Calculated properties

Task: estimate the DFT (r2SCAN) result for a film with its surfaces parallel to the (101) planes of FeAu₄ (roughly 8 Å in thickness, corresponding to a {551} face of the cubic parent).
Answer: work function 4.97 eV

Task: estimate the GW (G0W0 from r2SCAN) result for the (11-20) surface of YScCSe (space group R3m) (3.6 Å film).
Answer: calculated smallest direct gap 2.458 eV

Q: What does PBEsol+DMFT give for a Co_Cu center in orthorhombic copper germanate (1 out of 6) (remark: not the ground state)?
A: The largest lasting moment of a d shell in the paramagnet is 2.876 μB and the largest instantaneous moment of a d shell is 2.901 μB.

Task: estimate the rev-vdW-DF2 result for WSeS (space group Cm).
Answer: bulk modulus 53 GPa

Task: estimate the DFT (r2SCAN) result for the (010) surface of InAl₃P₄ (space group Cm) (9.8 Å slab).
Answer: ionization potential 5.84 eV

Task: estimate the DFT-PBEsol result for PbCd3SnTe5 (space group Cm).
Answer: formation energy -0.29 eV per atom

Task: estimate the DFT (LDA) result for Ti₃MoC₃ (space group Cmcm) (remark: doubtful: it includes the strain energy of another functional's geometry).
Answer: formation energy -0.73 eV per atom

Q: What does DFT (LDA) give for a (0001) film of MgGa2 (about 10 Å thick, with In for the outermost Ga)?
A: The work function is 4.31 eV.

Task: estimate the DFT-PBEsol result for CuAgGa₄As₂Te₄ (space group C222) (remark: doubtful: it relaxed to a cell whose proportions differ from the given one's by over 8%).
Answer: shear modulus (Hill average) 24.73 GPa, Young's modulus (Hill average) 64.93 GPa, highest zone-centre vibration of the computed cell 248.6 cm⁻¹, energy of mixing from CuGa2AsTe2 and AgGa2AsTe2 in the I-4m2 structure 4.288 meV/atom, Poisson's ratio (Hill average) 0.313 and longitudinal speed of sound in a polycrystal 3.956 km/s

Q: What does DFT (r2SCAN) give for a Cl_Se center (site 2 of 3) in In₄S₃Se₃ (space group Cm) (1 out of 9)?
A: The lattice constant a is 13.47 Å, the lattice constant b is 4.122 Å, the lattice constant c is 11.47 Å, the mean distance from the doped site to its 3 nearest neighbours is 2.712 Å and the change in volume per atom is 1.608 %.

Q: What does HSE06+D3(BJ) give for NbPtS₃Te (space group Pm)?
A: The volume is 19.0 Å³ per atom.

Measurements on NiV2O6 (P-1) find a volume of 10.88 Å³/atom (diffraction).
Q: What does DFT-PBEsol give for nickel metavanadate (space group Amm2)?
A: The volume is 14.0 Å³ per atom.

Task: estimate the DFT (r2SCAN) result for a Sr_Y center in perovskite YGaO₃ (space group Pnma) (1 out of 8).
Answer: net spin moment of the cell 1 μB and largest spin moment on one atom 0.183 μB

Q: What does DFT-PBEsol give for VRhNiZn (space group P4mm) (remark: without LO-TO splitting)?
A: The highest zone-center phonon frequency is 284 cm⁻¹.

Task: estimate the HSE12 result for a neutral O vacancy (2-fold site) in a sheet of HfMo2O8 (33-atom cell) (remark: doubtful).
Answer: ionization potential 7.54 eV

Task: estimate the DFT-PBEsol result for In4Ga3N7 (space group I-4m2).
Answer: shear modulus (Hill average) 69.14 GPa, Young's modulus (Hill average) 180.5 GPa, elastic constant C11 270.6 GPa, elastic constant C12 62.67 GPa and elastic constant C13 128.5 GPa

Task: estimate the r2SCANh result for Li₂Mg₃CdSc₂Te₈ (space group C2).
Answer: calculated band gap 2.90 eV

Q: What does DFT-PBEsol give for a Zn_Fe center in Zr₃Fe (space group P4/mmm) (1 out of 8)?
A: The density of states within about 0.4 eV of the Fermi level is 1.064 states/eV per atom, the spin polarisation near the Fermi level is -1.19 % and the largest spin moment on one atom is 0.865 μB.

Task: estimate the hybrid DFT (HSE06) result for a Ti_Cr center in a sheet of chromium triiodide (1 out of 8).
Answer: calculated gap between filled and empty levels 2.067 eV, net spin moment of the cell 22 μB and largest spin moment on one atom 3.305 μB

Q: What does mBEEF give for an Al_Ge center (4-fold site) in Ca₂Ir₄CuGe₃ (space group C222) (1 out of 9) (remark: doubtful: it includes the strain energy of another functional's geometry)?
A: The substitution energy is -0.26 eV.

Q: What does DFT-PBEsol give for TiNbAl₆ (space group C2/m)?
A: The formation energy is -0.42 eV per atom.

Q: What does PET-MAD-S 1.6 (machine-learned potential) give for Ir₃InAl₂ (space group P4/mmm)?
A: The bulk modulus is 195 GPa.

Task: estimate the MS-PBEl result for a V_Ga⁰ center (site 4 of 4) in Ga₉NAs₈ (space group P31m) (36-site supercell).
Answer: calculated gap between filled and empty levels 0.000 eV

Q: What does optPBE-vdW give for a Ru_Fe center in Zr₂FePtSb₂ (space group I4̄2d) (1 out of 4)?
A: The substitution energy is -0.43 eV.

Q: What does rev-vdW-DF2 give for a free-standing 2D crystal of AuPS₂ (space group Pm) (1-layer-thick film)?
A: The formation energy is -0.07 eV per atom.

Task: estimate the rev-vdW-DF2 result for a Pd_Co center (7-fold site) in Ta₄Co₅Sb₅ (space group I4̄) (1 out of 10).
Answer: calculated widest gap near the Fermi level 1.028 eV and calculated gap between filled and empty levels 0.000 eV

Task: estimate the DFT-PBEsol result for a Te_Cd⁰ center (site 3 of 3) in PbCd₃Se₂Te₂ (space group Pm) (32-atom supercell, referenced to the pure elements).
Answer: formation energy 1.77 eV

Task: estimate the DFT-PBEsol result for the (11-20) surface of NiAgCu2 (space group R-3m) (3.9 Å film).
Answer: net magnetic moment 0.12 μB per atom

Q: What does hybrid DFT (HSE06) give for Ag substituting for Cd in Cd2SnO4 (space group Pbam) (1 in 8)?
A: The calculated widest gap near the Fermi level is 1.709 eV, the calculated gap between filled and empty levels is 1.709 eV, the net spin moment of the cell is 1 μB and the largest spin moment on one atom is 0.485 μB.

Q: What does r2SCAN-L give for a Mo_Ti center in LiNbO3-type zinc metatitanate (space group R3c) (1 out of 8)?
A: The net spin moment of the cell is 2 μB and the largest spin moment on one atom is 1.542 μB.

Q: What does r2SCAN+D3(BJ)-ATM give for Ag substituting for Cd (site 2 of 2) in CdZn2S3 (space group Cm) (1 in 6)?
A: The substitution energy is 2.17 eV.

Q: What does hybrid DFT (HSE06) give for a neutral Te-on-Ti antisite in a sheet of TiGeTe4 (36-atom cell, from the pure elements) (remark: doubtful: it includes the strain energy of another functional's geometry)?
A: The formation energy is 3.77 eV.